Compound, Symmetry, Theory, Result, lab value
ZrS2, Fm-3m, GGA-PBEsol, D_calc 4.354 g/cm3; average nearest-neighbour interatomic distance 2.680 Å; unit-cell parameter a 6.188 Å; smallest separation between any zirconium atom and another atom 2.680 Å, ZrS2 (phase not stated): density 3.87 g/cm³ (hexagonal)
HfVN2, P4/mmm, GGA-PBEsol, "D_calc 10.56 g/cm3; average nearest-neighbour interatomic distance 2.163 Å; unit-cell parameter a 3.059 Å; c 4.325 Å; ⟨d_NN⟩ (Hf site, 6-fold coordination) 2.163 Å", -
chalcopyrite magnesium silicon arsenide, -, GGA-PBEsol, "D_calc 3.603 g/cm3; average nearest-neighbour interatomic distance 2.421 Å; unit-cell parameter a 5.932 Å; c 10.59 Å; ⟨d_NN⟩ (As site, 2-fold coordination) 2.356 Å", "a = 5.908, c = 10.6 Å"
tantalum disilicide, "I4/mmm, tetragonal", GGA-PBEsol, "D_calc 9.101 g/cm3; average nearest-neighbour interatomic distance 2.668 Å; unit-cell parameter a 3.258 Å; c 8.152 Å; ⟨d_NN⟩ (Ta site, 10-fold coordination) 2.686 Å", "TaSi2 (P6222): density 9.1 g/cm³ (ceramic, 298 K)"
Sn2ScTaO6, P4/mmm, LDA, "D_calc 7.223 g/cm3; average nearest-neighbour interatomic distance 2.114 Å; unit-cell parameter a 3.993 Å; c 8.063 Å; ⟨d_NN⟩ (Sn site, 12-fold coordination) 2.844 Å", -
FePtNi₂, "C2/m, monoclinic", GGA-PBE, D_calc 12.16 g/cm3; average nearest-neighbour interatomic distance 2.558 Å; unit-cell parameter a 8.556 Å; unit-cell parameter b 2.653 Å; c 4.516 Å; cell angle beta (conventional cell) 101.1 deg, -
TlKAs₂F₁₂, "P1̄, triclinic", GGA-PBEsol, "D_calc 4.253 g/cm3; average nearest-neighbour interatomic distance 1.903 Å; unit-cell parameter a 4.998 Å; unit-cell parameter b 5.001 Å; c 10.03 Å; ⟨d_NN⟩ (Tl site, 12-fold coordination) 3.027 Å", -
Hf5As5O2, C2/m, GGA-PBE, D_calc 10.27 g/cm3; average nearest-neighbour interatomic distance 2.410 Å; unit-cell parameter a 12.38 Å; unit-cell parameter b 3.518 Å; c 9.805 Å; cell angle beta (conventional cell) 100.5 deg, -